Calculated properties

| Compound | Symmetry | Case | Method | Remark | Result | experiment |
|---|---|---|---|---|---|---|
| orthorhombic CaZn3Se4 | No. 38 | - | PBE | without LO-TO splitting | ω_max(Γ) 253 1/cm | - |
| cubic perovskite cesium strontium fluoride | - | - | PBE | - | mean atomic volume 22.7 Å³/atom | - |
| tetragonal CsRbSCl6 | No. 129 | - | LAK | - | computed band gap Eg 2.37 eV | - |
| palladium ditelluride | - | two-dimensional crystal | HSE06@PBE | - | ionisation energy 5.63 eV | - |
| orthorhombic InCuO | No. 67 | - | LDA | - | ΔEf -0.60 eV per atom | - |
| monoclinic HfNbO4 | No. 14 | - | LDA | - | ΔEf -3.43 eV per atom | - |
| tetragonal tantalum phosphide | No. 109 | -2.4% uniaxial strain along [100], other dimensions held | PET-OMAD-S (machine-learned potential) | - | ΔE vs. the undeformed cell 9.604 meV atom⁻¹; axial stress under uniaxial loading (tensile positive) -8.601 GPa | - |
| monoclinic Zr3Nb2Cr3N8 | No. 6 | - | PBEsol | - | D(E) averaged from about 0.4 eV below to about 0.4 eV above EF 0.343 states/eV per atom; spin polarisation in the vicinity of the Fermi level -6.42 %; largest atomic spin magnetic moment 1.981 μ_B | - |
| trigonal ordered Cd0.5Hg0.5Te | No. 156 | +1.5% biaxial strain in the (0001) plane | PBEsol | without LO-TO splitting | ω_max(Γ) 140 1/cm | - |
| orthorhombic SbB3N4 | No. 25 | - | LDA | doubtful: it includes the strain energy of another functional's geometry | ΔEf -0.18 eV per atom | - |
| tetragonal tungsten digermanide | No. 139 | +1% biaxial strain in the (100) plane | PBE+SOC | - | D(E) averaged from about 0.2 eV below to about 0.2 eV above EF 0.294 states/eV per atom; Fermi velocity averaged over the Fermi surface 4.605 10⁵ m/s | - |
| hexagonal manganese selenide | No. 194 | - | optB88-vdW | not the ground state; doubtful | mean atomic volume 20.0 Å³/atom | MnSe (P63mc): volume 24.70 Å³/atom (diffraction) |
| rock salt tantalum carbide | No. 225 | - | SevenNet-l3i5 (machine-learned potential) | - | polycrystalline longitudinal sound velocity 6.128 km s⁻¹; polycrystalline transverse sound velocity 3.317 km s⁻¹; elastic-constant Debye temperature TD 491.9 K | Debye temperature 590 K (rock salt, powder, calorimetric, specific heat) |
| ZnSiS3 | R3c | +2% uniaxial strain along [0001] | PBE | - | lattice constant a 6.061 Å; c lattice constant 16.57 Å; density 3.584 g cm⁻³; mean nearest-neighbor separation 2.291 Å; smallest first-neighbour distance of silicon 2.256 Å; maximum distance from Si to its first-shell neighbors 2.540 Å | - |
| hexagonal AlB3N4 | No. 187 | at 2 GPa | r²SCAN+D3(BJ) | - | lattice constant a 2.689 Å; c lattice constant 12.91 Å; density 2.370 g cm⁻³; mean nearest-neighbor separation 1.553 Å; smallest first-neighbour distance of boron 1.553 Å; maximum distance from B to its first-shell neighbors 1.553 Å | - |
| Ge2SbScSe5 | - | two-dimensional crystal, +1% biaxial strain in its plane | WC | - | computed direct band gap 0.693 eV | - |